Computed values

orthorhombic silver nitrite (space group Imm2), 2D sheet, N = 3 layers; PET-OMAD-S+D3(BJ) (machine-learned potential); cleavage energy 0.5 J/m²
monoclinic hafnium oxide (010), 10.3-Å-thick slab; HSE06 (remark: doubtful: the cell's symmetry or starting geometry may have kept it from a lower structure); calculated minimum direct energy gap 2.952 eV; vs experiment: bulk HfO2 (monoclinic, P21/c): smallest direct gap 5.61 eV (powder, 300 K, diffuse reflectance)
tetragonal copper(I) tetraiodomercurate(II), (101) slab, 16.2-Å-thick slab; r²SCAN; surface energy 0.1 J/m²
hexagonal GaAl2N3 (space group P63mc), neutral V_Al defect (site 2 of 2), 48-atom supercell; LDA (remark: doubtful: the moment doesn't fit the electron count, so bands are partly filled on this k-mesh); net spin magnetization integrated over the cell 1.44 Bohr magnetons; max. atomic spin moment m_s 0.282 Bohr magnetons
monoclinic ordered LiAl0.75Ga0.25O2 (space group C2); PBE; calculated energy gap 4.2 eV
chalcopyrite CdGeAs2 (space group I-42d), (110) surface, 8.6 Å film; HSE06; calculated minimum direct energy gap 1.477 eV; vs experiment: bulk CdGeAs2 (I-42d): band gap 0.57 eV
monoclinic CdPbO2 (010) (space group P21/m), 8.0-Å-thick slab; HSE06@PBE; calculated energy gap 3.1 eV
monoclinic ZrSnS2Se2 (space group Pm); HSE06; calculated minimum direct energy gap 1.243 eV
tetragonal aluminum phosphate (space group I-4), Ge_Al defect, on 1 of 5 sublattice sites; PBEsol; lattice parameter along the a axis 5.033 Å; c-axis lattice parameter 7.435 Å; average distance from the dopant site to its 4 nearest neighbors 1.928 Å; change in average atomic volume 0.222 %
TaVN (space group P4/nmm), (100) surface, 7.6 Å film; PBEsol; surface energy 3.3 J/m²
rhombohedral InScO3 (space group R3c), Pb_In defect, on 1 of 8 sublattice sites; HSE06; calculated occupied-unoccupied gap 1.053 eV; net spin magnetization integrated over the cell 1 Bohr magnetons; max. atomic spin moment m_s 0.166 Bohr magnetons
trigonal ordered Sn0.25Si0.25Ge0.5 (space group P3m1), Bi_Sn defect (next to 4 Ge), on 1 of 8 sublattice sites; PBEsol; calculated occupied-unoccupied gap 0.000 eV
rhombohedral GST124 (10-11) (space group R-3m), 11.0-Å-thick slab; PBEsol; average nearest-neighbor distance ⟨d_NN⟩ 2.824 Å; film thickness (nucleus to nucleus) 10.86 Å; closest atom–atom distance 2.707 Å
Sc3Ga2N5 (space group Immm); r²SCAN; incompressibility 220 GPa
Li2Ge2TaNbO10 (space group P21/m); PBE; average nearest-neighbor distance around Nb (CN = 5) 1.962 Å; average nearest-neighbor distance around Ta (CN = 5) 1.967 Å
orthorhombic ordered Hf0.5Ti0.5SnO4 (space group Imm2); r²SCAN; ρ 6.933 g/cm^3; average nearest-neighbor distance ⟨d_NN⟩ 2.007 Å; lattice parameter along the a axis 6.685 Å; lattice parameter b 6.711 Å; c-axis lattice parameter 6.318 Å; average nearest-neighbor distance around Ti (CN = 6) 1.987 Å